DFT results

| Formula | Space group | Case | Functional | Remark | Mean atomic volume [Å3/atom] | expt. |
|---|---|---|---|---|---|---|
| K3HI2 | P4/mmm | - | PET-OMat-S+D3(BJ) (machine-learned potential) | - | 41 | - |
| Ge2BC2 | I4/mmm | - | PBEsol | - | 12 | - |
| CoAgCu | Imm2 | at 3 GPa | PBEsol | - | 13 | - |
| InYAl2N4 | P3m1 | - | PBE | - | 14 | - |
| L12 Fe3Ga | Pm-3m | - | PBE | - | 12 | volume 12.67 Å³/atom (diffraction) |
| Mg2CdZnO4 | P4/mmm | - | PBEsol | - | 11 | - |
| HCdOBr | P6_3mc | - | LDA | - | 15 | - |
| wurtzite cadmium(II) sulfide | P6_3mc | +3% biaxial strain in the (0001) plane | LDA | - | 24 | unstrained CdS (P63mc): volume 25.12 Å³/atom (diffraction) |
| Sr2HfTiO6 | P4/mmm | - | r2SCAN | - | 13 | - |
| CdIn2SnO6 | P-6m2 | - | PBEsol | - | 14 | - |
| 4H-zinc(II) sulfide | P6_3mc | +1.2% biaxial strain in the (0001) plane | PBEsol | - | 20 | unstrained ZnS (4-layer polytype, P63mc): volume 19.81 Å³/atom (diffraction) |
| TaWMoP3 | Amm2 | +1.2% uniaxial strain along [100] | PBE | - | 15 | - |
| B2 LuAu | Pm-3m | - | PBE+D3(BJ) | - | 21 | volume 21.35 Å³/atom (diffraction) |
| NiN6H12O4 | C2/m | +2.4% uniaxial strain along [010] | r2SCAN+rVV10 | - | 8 | - |
| NaTl-type LiZn | Fd-3m | - | r2SCAN | - | 14 | volume 15.14 Å³/atom (diffraction) |
| Zr5HfCN5 | P3m1 | +3% uniaxial strain along [1-100] | PBEsol | - | 12 | - |
| lead zirconium oxide | Amm2 | +1.2% biaxial strain in the (001) plane | PET-MAD-S 1.6 (machine-learned potential) | - | 15 | unstrained PbZrO3 (Amm2): volume 14.36 Å³/atom (diffraction) |
| lithium aluminum disulfide | P3m1 | -3% biaxial strain in the (0001) plane | PET-OMat-S (machine-learned potential) | - | 19 | - |
| WMoS2Se2 | P-6m2 | - | r2SCAN+D3(BJ)-ATM | - | 19 | - |
| La2CuAl | P4/mmm | - | PBE | - | 26 | - |
| Mo2SSe2Te | P3m1 | P3m1 order with 4% unlike pairs | rev-vdW-DF2 | - | 21 | - |
| Ca3Au8 | Im-3m | - | MACE-MPA-0 (machine-learned potential) | - | 23 | - |
| In3GaAl2N6 | P3m1 | +2.4% biaxial strain in the (11-20) plane | PBEsol | - | 13 | - |
| Sb3Ga4As7 | R3m | - | LDA | doubtful: the cells may differ in a second way, such as a distortion that only some of them made, so their differences needn't come from the stated change | 24 | - |